Calculated properties

Ba₂LaSbO₆ [#148] by HSE -> calculated E_g^dir 5.93 eV
BaBiF6 [P1] by HSE -> calculated E_g^dir 2.78 eV
LiSi2N3 [Cc] by GGA-PBE -> calculated E_g^dir 4.36 eV
LiAlSiO4 [C2221] by HSE -> calculated E_g^dir 6.95 eV
BaSb₂O₆ [#162] by r²SCAN -> calculated E_g^dir 3.89 eV
Ba₂Cu₂Cd₂S₅ [#12] by HSE -> calculated E_g^dir 2.16 eV, volumetric mass density 5.08 g/cc, E_hull (compound itself excluded from the hull) 11 meV/atom; vs experiment: band gap = 2.21 eV (UV-vis diffuse reflectance)
NaYF4 [Pmn21] by GGA-PBE -> calculated E_g^dir 7.15 eV
BaNbO2N [P4mm] by HSE -> calculated E_g^dir 2.80 eV
Ca2TiReO6 [P21/c] by r²SCAN -> calculated E_g^dir 0.81 eV
Be₃Al₂Si₅C₈ [#156], without spin polarization by r²SCAN -> calculated E_g^dir 1.93 eV
InVCl₃ [#194] by r2SCAN+rVV10 -> calculated E_g^dir 2.03 eV
Sc₃C₂Cl [#164] by r²SCAN -> calculated E_g^dir 0.80 eV
K₂CuAlP₂ [#72] by HSE -> calculated E_g^dir 1.84 eV
Al(CO₃)(OH) [#9] by HSE -> calculated E_g^dir 7.08 eV, volumetric mass density 2.23 g/cc, E_hull (compound itself excluded from the hull) 15 meV/atom
AcBr₃ [#176] by HSE -> calculated E_g^dir 5.17 eV
Fe2O3 [Cm] by r2SCAN+U -> calculated E_g^dir 1.90 eV; vs experiment: Fe2O3 (corundum, R-3c): smallest direct gap = 2.58 eV (photoelectrochemical spectral response)
Na₂CdI₄ [#121] by HSEsol -> calculated E_g^dir 4.19 eV, volumetric mass density 3.41 g/cc, E_hull (compound itself excluded from the hull) 51 meV/atom
K₂NaSb [#129] by HSE -> calculated E_g^dir 1.44 eV
Li₃SbO₄ [#13] by r²SCAN -> calculated E_g^dir 4.14 eV
Cs2TiS5 [P21] by r2SCAN+rVV10 -> calculated E_g^dir 1.57 eV
anti-Ruddlesden-Popper Ba4Sb2O [I4/mmm] by HSE -> calculated E_g^dir 1.16 eV
BeZr₆I₁₂ [#148] by HSE -> calculated E_g^dir 1.39 eV
LiYS₂ [#65] by HSE -> calculated E_g^dir 2.76 eV, volumetric mass density 3.24 g/cc, E_hull (compound itself excluded from the hull) 26 meV/atom
Cs₃BiF₆ [#223] by r²SCAN -> calculated E_g^dir 4.59 eV
Tl₃SbTeSe₂ [#8] by HSE -> calculated E_g^dir 1.37 eV, calculated E_gap with SO coupling 0.99 eV
BaNiF₄ [#36] by HSE -> calculated E_g^dir 6.18 eV
As₂TeSe₂ [#36] by HSE -> calculated E_g^dir 1.85 eV, calculated E_gap with SO coupling 1.56 eV; vs experiment: As2TeSe2 (amorphous): optical gap = 1.01 eV (optical absorption edge)
Ag₂MgCl₄ [#65] by HSE -> calculated E_g^dir 3.04 eV
Rb₂S₂ [#71] by HSE -> calculated E_g^dir 2.97 eV
ThSbSe₂ [#164] by HSE -> calculated E_g^dir 1.48 eV
KIF6 [R3] by HSE -> calculated E_g^dir 6.01 eV
MgZn₂P₂ [#164] by HSE -> calculated E_g^dir 2.16 eV